Simulation summary

crystal & symmetry & system & theory & result & experiment \\
\hline
Be15PbSe8S8 & Fmm2, #42 & - & DD-RSH-CAM with spin-orbit coupling & computed E_gap 2.11 eV & - \\
ThCr2Si2-type SrCo2P2 & I4/mmm & (001) surface & r²SCAN & r2SCAN E_ads(NH3, molecular) -0.67 eV & - \\
Al2SiO5 & Cmcm & - & r²SCAN & magnetization M 0.00 Bohr magnetons per atom & - \\
NiCa2N2 & I4/mmm, #139 & - & r²SCAN & elongation ratio of the Wulff shape 1.17; flatness of the equilibrium crystal habit 1; area fraction of the dominant facet family in the Wulff shape 68 %; Wulff-shape surface energy Σγ_hkl A_hkl/ΣA_hkl 0.79 J m-2; formation energy of a 5-nanometer particle -0.742 eV atom⁻¹; Wulff crystal sphericity 0.81 & - \\
Nb2CuCS2(10-13) & P3m1, #156 & - & PBEsol & E_surf 1.09 J m-2 & - \\
Sr3Al3N5 & P-1 & - & HSE06 & computed min. direct gap 3.58 eV; bandgap calculated with spin–orbit coupling (SOC) 3.38 eV; density 4.29 g cm⁻³; signed distance to the hull of all other phases (positive above) -3 meV/atom & - \\
MgTiN2 & R32 & - & r²SCAN & bulk elastic modulus 198 GPa & - \\
CaNiPd3O8 & R-3m & (0001) surface & r²SCAN & E_surf 0.76 J m-2 & - \\
CdAg2GeS4 & Pna21, #33 & - & HSE06 & formation energy per atom -0.46 eV atom⁻¹ & - \\
tetragonal Pb2CsCl5(110) & I4/mcm, #140 & - & r2SCAN+rVV10 & E_surf 0.30 J m-2 & - \\
Ga3Sr3N5 & P-1, #2 & - & HSE06 & computed E_gap 2.55 eV & - \\
Ruddlesden-Popper Zr2Ba3S7 & I4/mmm, #139 & - & r²SCAN & G-modulus 34 GPa; tensile modulus 86 GPa & Zr2Ba3S7 (P42/mnm): Young's modulus 69 GPa (nanoindentation of a single crystal) \\